Measurements on CO2 (Pa-3) at ambient pressure find a volume of 14.82 Å³/atom (150 K, diffraction). According to rVV10, CO2 [P4_2/mnm] (at 4 GPa) has a mean atomic volume of 11 Å3/atom.

Experiment gives BaSb2O6 (P-31m) a volume of 15.59 Å³/atom (294 K, diffraction). According to SevenNet-0 (machine-learned potential), BaSb2O6 [C2/c] has a mean atomic volume of 16 Å3/atom.

According to r2SCAN+rVV10, C5H4N2Se2 [P2_1/m] ((010) plane strained biaxially by -1%) has a mean atomic volume of 12 Å3/atom.

According to PBEsol, SrInSn4 [Immm] has a mean atomic volume of 28 Å3/atom.

At the MACE-MPA-0+D3(BJ) (machine-learned potential) level, Rb4IrO4 [C2/m] shows a mean atomic volume of 21 Å3/atom.

According to r2SCAN, HfTa2VC3 [R3m] has a mean atomic volume of 12 Å3/atom.

According to PBEsol, Na3MnCl5 [I4/mcm] has a mean atomic volume of 23 Å3/atom.

At the r2SCAN level, CsLaCdSe3 [Cmcm] shows a mean atomic volume of 35 Å3/atom.

Experimentally, unstrained SiC (R3m) has a volume of 10.34 Å³/atom (diffraction). According to PET-OMat-S+D3(BJ) (machine-learned potential), 87R-SiC [R3m] (-1.2% biaxial strain in the (11-20) plane) has a mean atomic volume of 10 Å3/atom.

At the TPSS level, Cs5AgO2Te [P4/mmm] shows a mean atomic volume of 40 Å3/atom.

At the LDA level, UGe2 [Cmmm] ((100) plane strained biaxially by +3%) shows a mean atomic volume of 19 Å3/atom.

According to EAM (force field), FeCoPd6 [P4/mmm] (at 10 GPa) has a mean atomic volume of 13 Å3/atom.

At the MACE-MPA-0+D3(BJ) (machine-learned potential) level, NpO2F2 [R-3m] (+2% uniaxial strain along [11-20]) shows a mean atomic volume of 16 Å3/atom.

Experimentally, In2O3 (R-3c) has a volume of 12.61 Å³/atom (diffraction). According to HSE06, In2O3 [Pnma] has a mean atomic volume of 12 Å3/atom.

At the r2SCAN level, La4GePTe2 [Imma] (46% unlike-species pairs, Imma ordering) shows a mean atomic volume of 32 Å3/atom.

According to rev-vdW-DF2, SnGeP4Te8 [C2/m] has a mean atomic volume of 27 Å3/atom.

In the lab, YNbO4 (C2/c) at ambient pressure shows a volume of 12.22 Å³/atom (diffraction). According to SevenNet-l3i5 (machine-learned potential), tetragonal YNbO4 [I4_1/a] (at 8 GPa) has a mean atomic volume of 12 Å3/atom.

In experiments on unstrained Ba2MnP2O8 (P21/c), the volume is 14.89 Å³/atom (diffraction). At the r2SCAN level, Ba2MnP2O8 [C2/m] ((001) plane strained biaxially by -0.8%) shows a mean atomic volume of 16 Å3/atom.

According to MACE-MPA-0 (machine-learned potential), SrRh2O6 [P-31m] has a mean atomic volume of 14 Å3/atom.

According to LDA, C2Cl4N3P [Cmcm] (at 1.5 GPa) has a mean atomic volume of 17 Å3/atom.

Measurements on PbWO4 (I41/a) find a volume of 14.99 Å³/atom (290 K, diffraction). According to PET-OMat-S (machine-learned potential), stolzite (PbWO4) has a mean atomic volume of 16 Å3/atom.

According to r2SCAN, CuSiP2 [I-42d] has a mean atomic volume of 18 Å3/atom.

As measured, unstrained GaAs (F-43m) has a volume of 22.59 Å³/atom (diffraction). According to PET-OMAD-S (machine-learned potential), wurtzite GaAs [P63mc] (+1.5% biaxial strain in the (11-20) plane) has a mean atomic volume of 23 Å3/atom.

At the optB86b-vdW level, V4WC4N [R-3m] shows a mean atomic volume of 9 Å3/atom.